Calculated properties

Crystal, Symmetry, System, Functional, Remark, Result, measured
Ni2CoW2Si4, "P3m1, trigonal", -, GGA-PBEsol, -, elastic constant C33 328.4 GPa; elastic constant C44 111.2 GPa; Poisson's ratio (Hill average) 0.332; longitudinal speed of sound in a polycrystal 5.862 km/s; transverse speed of sound in a polycrystal 2.940 km/s; elastic Debye temperature 409.3 K, -
Mo2Co2Si3Ge, "P4mm, tetragonal", -, RPA@r²SCAN, -, formation energy 0.0 eV per atom, -
Ge2H6O2Te, "Cmcm, orthorhombic", -, HSE03, doubtful, hole mass (harmonic mean over directions) 2.630 m_e, -
NiSnSe3, C2/m, -, vdW-DF, -, theoretical smallest direct gap 0.595 eV, -
Sn2VTi5O2, "Amm2, orthorhombic", at a pressure of 9 GPa, rMS-RPBEl, -, theoretical band gap 0.0 eV, -
Pt4FePd3, "P4/mmm, tetragonal", using the Mn3FePt4 cell parameters, r²SCAN, -, density of states within about 0.2 eV of the Fermi level 1.123 states/eV per atom; spin polarisation near the Fermi level -10.58 %; largest spin moment on one atom 3.421 μB, -
Bi4Sb2Se9, "Cm, monoclinic", -, HSE06+D3(BJ), -, theoretical smallest direct gap 0.637 eV, -
Pd3PtZr2Si4, "P-4m2, tetragonal", -, vdW-DF2, -, formation energy -0.4 eV per atom, -
PtSnS4, "C2/m, monoclinic", -, r²SCAN+rVV10, -, bulk modulus 46 GPa, -
Bi4P2Se3, "P-3m1, trigonal", -, r²SCAN+D3(BJ), -, hole mass (harmonic mean over directions) 0.223 m_e, -
MnIr2Al4, R-3m, -, HSE12s, -, volume 15 Å³ per atom, -
SiSn, P63mc, -, rSCAN, -, volume 27 Å³ per atom, -
Al6OsReU4, "P-3m1, trigonal", under uniaxial strain of +3% in the [0001] direction, MS-B86bl, -, density of states within about 0.4 eV of the Fermi level 1.454 states/eV per atom; spin polarisation near the Fermi level 48.94 %; largest spin moment on one atom 2.094 μB, -
MoTa2O8, "Cmmm, orthorhombic", -, SCAN+rVV10, doubtful: it includes the strain energy of another functional's geometry, formation energy -2.7 eV per atom, -
AlO, Imm2, -3% biaxial strain in the (010) plane, r²SCAN, -, volume 14 Å³ per atom, -
InScY2Na4S8, "C2/m, monoclinic", +2% biaxial strain parallel to (100), GGA-PBEsol, -, volume 22 Å³ per atom, -
Co2CaAs2, "I4/mmm, tetragonal", -, PBEsol+SOC, -, "density of states within about 0.2 eV of the Fermi level 0.573 states/eV per atom; largest spin moment on one atom 0.594 μB; largest orbital moment on one atom, in size 0.033 μB", "ordered moment = 0.37 μB (for Co, 10 K, saturation magnetisation)"
Ga3Cr7, "C2/m, monoclinic", under uniaxial strain of +4.5% in the [010] direction, GGA-PBEsol, doubtful, volume 13 Å³ per atom, -
IrSrBaO4, "Cmmm, orthorhombic", -, WC, "doubtful: the cells may be in different spin or electronic states, so their differences needn't come from the stated change", density of states within about 0.4 eV of the Fermi level 0.468 states/eV per atom, -
In3Sb2As, "I4/mmm, tetragonal", under uniaxial strain of +1.6% in the [110] direction, r²SCAN, -, lattice constant a 4.250 Å; lattice constant c 17.84 Å; density 6.831 g/cm³; mean distance to the nearest neighbour 2.896 Å; shortest distance from In to its first shell of neighbours 2.811 Å; longest distance from In to its first shell of neighbours 3.120 Å, -
sellaite (magnesium fluoride), -, +2% biaxial strain parallel to (110), CHGNet 0.3.0 (machine-learned potential), -, volume 12 Å³ per atom, unstrained MgF2 (P42/mnm): volume = 10.87 Å³/atom (diffraction)
VTi2ScO6, "R3, rhombohedral", "R3 configuration, 25% heteroatomic pairs", GGA-PBEsol, doubtful, volume 10 Å³ per atom, -
CsRbIrCl4Br2, I-4m2, +1.2% biaxial strain in the (001) plane, GAM, -, "spin polarisation near the Fermi level -90.91 %; largest spin moment on one atom 0.603 μB; energy relative to the unstrained cell 0.126 meV/atom; mean in-plane stress, positive in tension 0.169 GPa", -
MgMnTeO6, P312, at 8 GPa, PBEsol+SOC, not the ground state, "largest spin moment on one atom 2.618 μB; largest orbital moment on one atom, in size 0.020 μB", -